Within rev-vdW-DF2, monoclinic ordered GaSe₀.₅S₀.₅ (#8) is found to have a formation energy of -0.6 eV/atom.

triclinic AuO₂F₆ (#2) (under 1 GPa) was studied in vdW-DF-C09, where its volume equals 12 Å³/atom. When AuO2F6 (P-1) at ambient pressure is measured, the volume is 13.27 Å³/atom (diffraction).

rhombohedral ordered MgS₀.₇₅Te₀.₂₅ (#160) was studied in r2SCAN meta-GGA, where its density equals 2.648 g/cm³, its mean distance to the nearest neighbour equals 2.487 Å, its lattice constant a equals 4.135 Å, its lattice constant c equals 40.78 Å and its mean distance from the Mg site to its 4 nearest neighbours equals 2.544 Å.

monoclinic Ac₂YTl₃Te₆ (#12) was studied in DFT (PBEsol), where its formation energy equals -1.1 eV/atom.

tetragonal ZnLi₃ (#139) was studied in r2SCAN meta-GGA, where its resistivity times mean free path, ρλ (in the basal plane) equals 9.237 10⁻¹⁶ Ω m² and its resistivity times mean free path, ρλ (along c) equals 9.528 10⁻¹⁶ Ω m².

orthorhombic In₃Al₂P₄N (#44) was studied in DFT (PBEsol), where its lowest optical phonon at the zone centre (negative if imaginary) equals 52.85 cm⁻¹.

monoclinic ordered Mg₀.₂₅Cd₀.₇₅S₀.₅Te₀.₅ (#8) was studied in optB88-vdW (remark: doubtful: it includes the strain energy of another functional's geometry), where its formation energy equals -0.7 eV/atom.

Ag2CdSiS4 (Pmn21) (+1.6% biaxial strain in the (010) plane, other dimensions held) was studied in DFT (PBEsol), where its lowest optical phonon at the zone centre (negative if imaginary) equals 35.81 cm⁻¹.

orthorhombic ordered Cs₀.₂₅Rb₀.₅K₀.₂₅H (#65) was studied in r2SCAN meta-GGA, where its volume equals 27 Å³/atom.

Within rVV10, CaAgSCl (R-3m) (remark: without LO-TO splitting) is found to have a highest zone-center phonon frequency of 284 cm-1.

Within r²SCAN+D3(BJ), tetragonal CaAu₂GaGe (#107) is found to have a calculated band gap of 0.0 eV.

Within HSE06 hybrid DFT, scheelite-type lutetium orthovanadate (#88) (under 5 GPa) (remark: without LO-TO splitting) is found to have a highest zone-center phonon frequency of 890 cm-1. Experiment gives LuVO4 (I41/a) at ambient pressure a highest zone-centre phonon of 830 cm⁻¹ (Raman).

trigonal ordered PtSe₁.₅Te₀.₅ (#156) was studied in rVV10 (remark: without LO-TO splitting), where its highest zone-center phonon frequency equals 200 cm-1.

tetragonal Y₂CoPtC (#123) was studied in HSE06 hybrid DFT, where its lowest optical phonon at the zone centre (negative if imaginary) equals 12.40 cm⁻¹.

Within r²SCAN+D4, trigonal Cu₃O (#162) (under 3 GPa) is found to have a volume of 10 Å³/atom.

YZr2Pt2Rh (I4mm) was studied in PET-MAD-S 1.6 (machine-learned potential), where its formation energy equals -1.0 eV/atom.

Within DD-r²SCANH, CaZn3S2Se2 (R3m) is found to have a calculated smallest direct gap of 2.825 eV.

monoclinic ordered In₂Se₂.₅S₀.₅ (#8) (-2.4% axial strain in the [010] direction) was studied in r²SCANh, where its calculated smallest direct gap equals 1.581 eV.

rhombohedral Hf₂Cr₃Mn (#166) was studied in HSE06 hybrid DFT, where its volume equals 14 Å³/atom.

tetragonal FePd₂Cu (#123) (+0.75% axial strain in the [001] direction) was studied in HSE06 hybrid DFT, where its calculated band gap equals 0.0 eV.

Within vdW-DF3-opt2, V3Zn (Pm-3n) is found to have a density of states within about 0.2 eV of the Fermi level of 1.862 states/eV per atom, a shear modulus (Hill average) of 38.94 GPa, a Young's modulus (Hill average) of 108.8 GPa, an elastic constant C11 of 273.7 GPa, an elastic constant C12 of 128.8 GPa and an elastic constant C44 of 25.02 GPa.

WMoAl2 (Pm) was studied in DFT (PBEsol) (remark: doubtful), where its mean Fermi velocity equals 4.898 10⁵ m/s.

Within r2SCAN meta-GGA, HfNbC2 (R3m) is found to have a density of 10.11 g/cm³, a mean distance to the nearest neighbour of 2.266 Å, a lattice constant a of 3.182 Å, a lattice constant c of 16.59 Å and a mean distance from the Hf site to its 6 nearest neighbours of 2.312 Å.

Within LDA+U, monoclinic BaCoS₂O₈ (#12) is found to have a net magnetic moment of 0.2 μB/atom.

rhombohedral Ge₉Sn₅ (#160) was studied in r2SCAN meta-GGA, where its formation energy equals 0.0 eV/atom.

Within r²SCAN+SOC, tetragonal CsF₂ (#139) (sheared by +1.8% between the [110] and [001] axes) is found to have a density of states within about 0.2 eV of the Fermi level of 0.561 states/eV per atom, a mean Fermi velocity of 4.152 10⁵ m/s, an energy relative to the unstrained cell of 0.202 meV/atom and a shear stress of 0.172 GPa.

cubic Zr₂MoPt (#225) was studied in r2SCAN meta-GGA, where its density equals 10.75 g/cm³, its mean distance to the nearest neighbour equals 2.875 Å, its lattice constant a equals 6.639 Å and its mean distance from the Zr site to its 8 nearest neighbours equals 2.875 Å.

Within WC, tetragonal YScO₂S (#99) is found to have a formation energy of -3.2 eV/atom.

Within DFT (PBEsol), tetragonal VAgGa (#129) is found to have a density of states within about 0.2 eV of the Fermi level of 0.466 states/eV per atom, a shear modulus (Hill average) of 57.39 GPa, a Young's modulus (Hill average) of 151.1 GPa, an elastic constant C11 of 191.0 GPa, an elastic constant C12 of 132.1 GPa and an elastic constant C13 of 103.8 GPa.

cubic WRu₂Zn (#225) was studied in DFT-LDA, where its volume equals 14 Å³/atom.

Within r2SCAN meta-GGA, triclinic Ra₃Sr₃S₂O₄ (#2) (remark: without LO-TO splitting) is found to have a highest zone-center phonon frequency of 369 cm-1.

orthorhombic Mn₂PtB₂ (#65) was studied in MACE-MPA-0 (machine-learned potential) (remark: doubtful: it relaxed to a cell whose proportions differ from the given one's by over 8%), where its bulk modulus equals 192 GPa.